r2SCANh gives Ba3HfSnS7 (P63) an E_form of -1.90 eV atom⁻¹. r2SCAN+U predicts that InNiNaF₆ (P321) has an E_form of -2.71 eV atom⁻¹. r²SCAN gives Mo₂La₂BaO₃N₄ (I4/mmm) a calculated electronic band gap of 0.00 eV. r2SCAN+rVV10 predicts that strontium azide (Fddd) has a calculated electronic band gap of 4.10 eV. r2SCAN+rVV10 gives FeSeI (I2₁2₁2₁) a volume per atom of 30.6 A^3/atom. r2SCAN+rVV10 predicts that antiperovskite rubidium auride oxide has a crystallographic density Dx of 4.82 g/cm3, an energy relative to competing phases of 35 meV atom⁻¹ and an energy of cohesion of 2.57 eV atom⁻¹. optB86b-vdW predicts that SnGe2As3 (C2/m) has a calculated lowest direct bandgap of 0.23 eV. r²SCAN predicts that Cd₂TlCsBr₆ (P1) (spin-restricted) has a shear modulus of elasticity of 5 GPa and an E of 14 GPa. PBE predicts that C15 V₂Ta (Fd-3m) has a net magnetic moment μ of 0.00 μB/atom. r2SCAN+U gives MnTl₃O₄ (P6₃) a crystallographic density Dx of 7.25 g/cm3 and an energy relative to competing phases of 54 meV atom⁻¹. HSE06 gives ZnBiO₂Cl (P4mm) a calculated electronic band gap of 3.29 eV. r2SCAN+U predicts that Mn₄CaO₈ (Pmmn) has an E_form of -2.11 eV atom⁻¹. PBE gives Mn₂WV (Fm-3m) a crystallographic density Dx of 11.27 g/cm3, an energy relative to competing phases of 83 meV atom⁻¹, an energy of cohesion of 5.48 eV atom⁻¹ and a density of states at the Fermi level of 0.94 per eV per atom. PBE predicts that Cu₃NaO₄ (Pm-3n) (compare: mixture) has a V_atom (PBE) of 10.30 A^3/atom, a formation energy (DFT-PBE) of -0.751 eV atom⁻¹ and a PBE maximum on-site magnetic moment of 0.00 Bohr magnetons. r2SCAN+U predicts that La2CoTiO6 (P21/c) has a crystallographic density Dx of 6.45 g/cm3 and an energy relative to competing phases of -31 meV atom⁻¹. Experiment gives As2O3 (P21/c) a density of 4020 kg/m³ (monoclinic (claudetite II)). LDA predicts that claudetite (arsenic trioxide) has a crystallographic density Dx of 4.38 g/cm3. r²SCAN predicts that Pb₂K₁₇ (C2/m) has a calculated electronic band gap of 0.00 eV. r²SCAN predicts that Bi₃AuAg₂Sr₃ (P6₃/mmc) has a volume per atom of 30.2 A^3/atom. rev-vdW-DF2 predicts that tetragonal yttrium oxychloride (P4/nmm) has a crystallographic density Dx of 4.63 g/cm3 and an energy relative to competing phases of -102 meV atom⁻¹. HSE06 gives ZnCu₂SrO₄ (I4mm) a calculated electronic band gap of 2.15 eV. PBEsol against the same mixture predicts that ordered K₀.₅Li₀.₅ClO₄ (P-3) (compare: mixture) has an energy above the competing phase assemblage at the GGA-PBEsol level of -70 meV atom⁻¹. r²SCAN gives SrS2O6 (P21/c) a crystallographic density Dx of 2.44 g/cm3, an energy relative to competing phases of 56 meV atom⁻¹ and an energy of cohesion of 4.67 eV atom⁻¹. r²SCAN gives cesium hexafluorophosphate (R-3) a volume per atom of 16.1 A^3/atom. PBE gives Co₅NaO₈ (F-43m) a maximum local magnetic moment of 2.32 Bohr magnetons, a spontaneous magnetization of 0.34 T, an absolute value of the spin polarization at EF of 96 % and a magnetic energy difference ΔE = E_other − EFM (lowest-energy other order) of 34 meV per magnetic atom. r²SCAN predicts that NiMnBaAs₂ (P4/nmm) has a calculated electronic band gap of 0.00 eV. r²SCAN gives TiCuKS₃ (Cmcm) a crystallographic density Dx of 3.40 g/cm3, an energy of cohesion of 4.34 eV atom⁻¹ and a density of states at the Fermi level of 0.06 per eV per atom. r2SCAN+rVV10 gives Li2Ti2WOF14 (Cc) a crystallographic density Dx of 3.99 g/cm3, an energy relative to competing phases of 64 meV atom⁻¹ and an energy of cohesion of 5.13 eV atom⁻¹. r2SCAN+U gives KCu2MnO6 (Cmcm) a net magnetic moment μ of 0.00 μB/atom. Measurements on Er2Si2O7 (P21/c) find a volume of 12.69 Å³/atom (diffraction). HSE06 predicts that D-type erbium disilicate has a volume per atom of 12.6 A^3/atom. r²SCAN predicts that WVN₂ (Pbcm) has a volume per atom of 9.8 A^3/atom. When NaSbS2 (P-1) is measured, the volume is 23.95 Å³/atom (diffraction). rev-vdW-DF2 predicts that sodium antimony disulfide (Pc) has a volume per atom of 24.3 A^3/atom. r²SCAN predicts that AlLiC (F-43m) has an E_form of -0.20 eV atom⁻¹.